First-principles data

ZrNbC (space group P-3m1), 2 + 2 superlattice
functional: SCAN+rVV10
volume: 15.4 Å³/atom

NbVC$_{2}$ (space group Pmmm), 3 + 3 superlattice
functional: DFT-HSE06
volume: 9.9 Å³/atom

TiNiPt$_{2}$AlGa (space group Pmm2), 1 + 1 superlattice
functional: PET-OMat-S (machine-learned potential)
volume: 14.5 Å³/atom

Fe$_{2}$Co$_{2}$Ni$_{3}$Pd$_{3}$ (space group Pc), 2 + 2 superlattice
functional: EAM (force field)
volume: 12.5 Å³/atom

La$_{2}$CuAuIn$_{2}$Ga$_{4}$ (space group Pmm2), 1 + 1 superlattice
functional: DFT-r2SCAN
volume: 21.4 Å³/atom

AlAg (space group P$\bar{3}$m1), 4 + 4 superlattice
functional: EAM (force field)
volume: 17.1 Å³/atom
experiment: AlAg (R-3m): volume = 17.18 Å³/atom (diffraction)

Cu6InSn (space group P4/nmm), 2 + 2 superlattice
functional: DFT-r2SCAN
volume: 13.9 Å³/atom

ordered Hf$_{0.5}$Ti$_{0.5}$Ag (space group P2$_{1}$/m), 4 + 4 superlattice
functional: DFT-PBEsol
volume: 17.6 Å³/atom

Au (space group P6/mmm)
functional: DFT-r2SCAN
volume: 18.9 Å³/atom
experiment: Au (Fm-3m): volume = 16.96 Å³/atom (diffraction)

rock-salt CaO (space group Fm-3m)
functional: DFT-r2SCAN
volume: 13.8 Å³/atom
experiment: volume = 13.95 Å³/atom (298 K, diffraction)

HfZrCdC (space group C2/m), 2 + 2 superlattice
functional: DFT-r2SCAN
volume: 17.4 Å³/atom

GePoS (space group P2$_{1}$/m)
functional: rev-vdW-DF2
volume: 25.3 Å³/atom